Calculations on potassium nickel lead oxide (K2NiPbO4) (P2/m) (FM) with HISS yield a net magnetic moment μ of 0.2 Bohr magnetons per atom.
Calculations on intermetallic PtPd2Cu9 (P4/mmm) (-2% [100] uniaxial strain) with r²SCAN yield a D(E) averaged from about 0.4 eV below to about 0.4 eV above E_F of 0.387 states/eV per atom, an elastic strain energy of 1.383 meV per atom and a tension-positive uniaxial stress of -1.575 GPa.
Calculations on Ba2TiPbO6 (P4/mmm) with GGA-PBEsol yield a lowest zone-centre optic mode frequency (negative when imaginary) of -288.9 cm-1.
With GGA-PBEsol, we obtain for strontium molybdenum oxide (Sr3MoO6) (P21/c) (at 8 GPa) a calculated E_g^dir of 2.638 eV.
With HSE, we obtain for intermetallic Mn3Pt12Cu (P4/mmm) a ΔH_f of -0.5 eV per atom.
Calculations on strontium selenide (SrSe2) (C2/c) (cell parameters taken from CaSe2) with GGA-PBEsol yield a θ_D from elastic constants of 209.9 K.
Calculations on MnReIr8 (P4/m) (spins parallel) with WC yield a maximum spin magnetic moment on a single atom of 2.383 μB.
With GGA-PBEsol, we obtain for intermetallic MnAl5 (P-62m) a lattice parameter a of 4.667 Å, a cell length c of 4.487 Å, a density ρ of 3.724 g/cm^3 and an average nearest-neighbour interatomic distance of 2.621 Å.
With GGA-PBEsol, we obtain for silver aluminium sulfide (AgAlS2) (P3m1) (+0.5% [11-20] uniaxial strain) an elastic strain energy of 0.139 meV per atom and a tension-positive uniaxial stress of 0.524 GPa.
With GGA-PBEsol, we obtain for erbium titanium silicide (ErTiSi) (P4/nmm) (biaxial ε_∥ = +2.4%, (110) plane) a maximum spin magnetic moment on a single atom of 2.570 μB and a mean in-plane stress (negative in compression) of 3.411 GPa. Experiment gives ErTiSi (P4/nmm) an ordered moment of 8.4 μB (for Er, give or take 0.5, at 2 K, by neutron diffraction, on a powder).
With AM05, we obtain for KRuO3 (Pm-3m) a D(E) averaged from about 0.4 eV below to about 0.4 eV above E_F of 0.767 states/eV per atom.
Calculations on lithium rhodium oxide (Li4RhO4) (I4/m) with GGA-PBEsol yield a Hill shear modulus of 22.06 GPa, a Young's modulus (Voigt–Reuss–Hill average) of 59.19 GPa, an elastic tensor component C11 of 77.53 GPa, an elastic tensor component C12 of 43.16 GPa, an elastic tensor component C13 of 63.76 GPa and an elastic tensor component C33 of 88.23 GPa.
With r2SCAN+rVV10, we obtain for Fe2WCSn (P4/mmm) a D(E) averaged from about 0.2 eV below to about 0.2 eV above E_F of 0.543 states/eV per atom, a spin polarization near the Fermi level of -68.63 %, a maximum spin magnetic moment on a single atom of 2.214 μB and a local orbital moment on the most magnetic species of 0.081 μB.
Calculations on uranium dibismuthide (UBi2) (P4/nmm) with GGA-PBEsol (remark: not the ground state) yield a net magnetic moment μ of 0.7 Bohr magnetons per atom.
With HSE, we obtain for indium copper iron sulfide (InCuFe2S4) (I-42m) (cell parameters taken from InCuFe2Se4) a maximum spin magnetic moment on a single atom of 3.521 μB.
Calculations on tantalum(IV) sulfide (TaS2) (R-3m) ([11-20]–[0001] shear strain: +1.5%) with DFT-LDA yield a D(E) averaged from about 0.2 eV below to about 0.2 eV above E_F of 0.534 states/eV per atom and a Fermi velocity averaged over the Fermi surface of 4.988 10⁵ m/s.